First-principles data

crystal  space group  system  functional  remark  result  observed
tetragonal Ag<sub>2</sub>Cu<sub>2</sub>TiS<sub>4</sub>  I-42m  Sb<sub>S</sub> defect, substitution level 1/16  r²SCAN  doubtful  net spin moment of the cell 0.333 μB; largest spin moment on one atom 0.056 μB  -
monoclinic HfNb<sub>2</sub>WC<sub>4</sub>  Cm  -  GGA-PBEsol  -  energy of formation -0.56 eV per atom  -
orthorhombic Y<sub>2</sub>Ni<sub>2</sub>Al  Immm  -  PET-OMat-S (machine-learned potential)  -  volume 18.8 Å³ per atom  -
hexagonal LaPt<sub>4</sub>Pd  P-6m2  In<sub>Pd</sub> defect, substitution level 1/6  r²SCAN  -  lattice constant a 5.422 Å; lattice constant c 4.424 Å; mean distance from the doped site to its 6 nearest neighbours 2.735 Å; change in volume per atom 1.070 %  -
rhombohedral Mg<sub>3</sub>ZrCu<sub>4</sub>  R-3m  Sc<sub>Zr</sub> defect, substitution level 1/4  HSE  -  density of states within about 0.4 eV of the Fermi level 0.362 states/eV per atom  -
RbHS  R3m  -  r²SCAN  -  theoretical widest gap near the Fermi level 3.726 eV; theoretical gap between filled and empty levels 3.726 eV  -
monoclinic RuSeTe  P2<sub>1</sub>/c  (010) surface, 12.3 Å thick  HSE  -  theoretical smallest direct gap 1.199 eV  -
monoclinic BeZnTeS  Cm  -  r²SCAN  doubtful: it includes the strain energy of another functional's geometry  energy of mixing from BeZnTe2 and BeZnS2 in the R3m structure 67.48 meV/atom  -
ScAlN2  Pm  neutral Al vacancy (site 4 of 4), 32-atom cell  WC  -  net spin moment of the cell 2.959 μB; largest spin moment on one atom 0.699 μB  -
tetragonal Hf<sub>3</sub>Zn<sub>2</sub>In  P4/mmm  (110) surface, 8.5 Å thick  r²SCAN  -  density of states within about 0.2 eV of the Fermi level 0.858 states/eV per atom  -
tetragonal Ca<sub>3</sub>CuN<sub>2</sub>O  P4/mmm  (110) surface, 9.8 Å thick  HSE  doubtful: it includes the strain energy of another functional's geometry  surface energy 0.64 J/m²  -
BaRuV₂O₈  P3̄m1  (101̄0) slab, t_film = 9.5 Å  r²SCAN  -  density of states within about 0.2 eV of the Fermi level 0.352 states/eV per atom; spin polarisation near the Fermi level 60.41 %; largest spin moment on one atom 0.649 μB  -
monoclinic Ti<sub>4</sub>VGe<sub>3</sub>  C2/c  Mn<sub>V</sub> defect, substitution level 1/4  r²SCAN  -  lattice constant a 11.07 Å; lattice constant b 9.885 Å; lattice constant c 4.985 Å; mean distance from the doped site to its 6 nearest neighbours 2.486 Å; change in volume per atom -0.868 %  -
Mn3N2  R-3c  -  AM05  -  density of states within about 0.2 eV of the Fermi level 0.945 states/eV per atom; spin polarisation near the Fermi level -28.97 %; largest spin moment on one atom 1.923 μB  Mn3N2 (I4/mmm): ordered moment = 3.4 μB (for Mn, 11 K, neutron powder diffraction)
Sr2Ti2As2OF2  I4/mmm  -  MVS  -  density of states within about 0.4 eV of the Fermi level 0.350 states/eV per atom  -
monoclinic Y<sub>2</sub>InAlN<sub>4</sub>  Pm  V<sub>Y</sub>[0] defect (site 1 of 2), periodic cell with 32 atoms  r²SCAN  -  net spin moment of the cell 3 μB; largest spin moment on one atom 0.645 μB  -
TiPd2  I4/mmm  W substituting for Pd, 1 in 18  HSE  -  substitution energy 2.90 eV  -
quadruple perovskite Cu<sub>3</sub>AgV<sub>4</sub>O<sub>12</sub>  -  -  GGA-PBEsol  -  volume 9.4 Å³ per atom  volume = 9.64 Å³/atom (300 K, diffraction)
tetragonal Mg<sub>2</sub>CdZnO<sub>4</sub>  I-42m  Ag<sub>Cd</sub> defect, substitution level 1/8  r²SCAN  -  theoretical widest gap near the Fermi level 1.456 eV; theoretical gap between filled and empty levels 0.000 eV  -
tetragonal Ir<sub>2</sub>PdSi<sub>2</sub>  P4/mbm  (100) surface, 10.5 Å thick  r2SCAN+SOC  -  work function 5.07 eV  -
rhombohedral Zn<sub>13</sub>Al<sub>2</sub>  R-3m  -  r²SCAN  -  lattice constant a 7.084 Å; lattice constant c 17.21 Å  -
monoclinic Cu<sub>2</sub>CdGeSTe<sub>3</sub>  Cm  (010) surface, 12.7 Å thick  BEEF-vdW  doubtful: it includes the strain energy of another functional's geometry  surface energy 0.40 J/m²  -
triclinic Mg<sub>2</sub>CdHgTe<sub>3</sub>Se  P1  -  GGA-PBEsol  -  volume 32.1 Å³ per atom  -
orthorhombic silicon(IV) sulfide  -  Pb<sub>Si</sub> defect, dopant: Pb, 25%  rVV10  doubtful: it relaxed to a cell whose proportions differ from the given one's by over 8%  theoretical widest gap near the Fermi level 1.539 eV; theoretical gap between filled and empty levels 0.607 eV  -
UCu2As2  P-3m1  (11-20) surface, 4.0 Å film  rVV10  doubtful: it includes the strain energy of another functional's geometry  surface energy 1.04 J/m²  -
NaZnSO4F  C2/c  N substituting for O (site 2 of 2), 1 in 16  LDA  -  net spin moment of the cell 1 μB; largest spin moment on one atom 0.795 μB  -
Pd<sub>7</sub>Ag<sub>2</sub>  -  (10-11) film, thickness ≈ 11 Å, indexed as {311} in the underlying cubic cell, Au substituted for the outermost Ag  GGA-PBEsol  -  density of states within about 0.2 eV of the Fermi level 1.590 states/eV per atom  -
ZrTa3Al2C2  P3m1  (11-20) surface, 6.2 Å film  HISS  doubtful: it includes the strain energy of another functional's geometry  surface energy 2.85 J/m²  -
BaPt4Pd8  C2/m  neutral Pd interstitial, 26-atom cell, from the pure elements  GGA-PBEsol  -  defect formation energy 1.60 eV  -
hexagonal ScGaO<sub>3</sub>  P6<sub>3</sub>cm  -  HSE  -  volume 10.9 Å³ per atom  -
monoclinic FePd<sub>2</sub>Ni<sub>6</sub>  C2/m  (010) surface, 5.3 Å thick  r²SCAN  -  net moment 0.98 μB per atom  -
monoclinic In<sub>3</sub>Ga<sub>2</sub>N<sub>5</sub>  Cm  V<sub>In</sub>[0] defect (site 1 of 3), periodic cell with 30 atoms  GGA-PBEsol  -  mean outward shift of the defect site's first shell of neighbours 0.115 Å; largest shift of a host atom 0.126 Å  -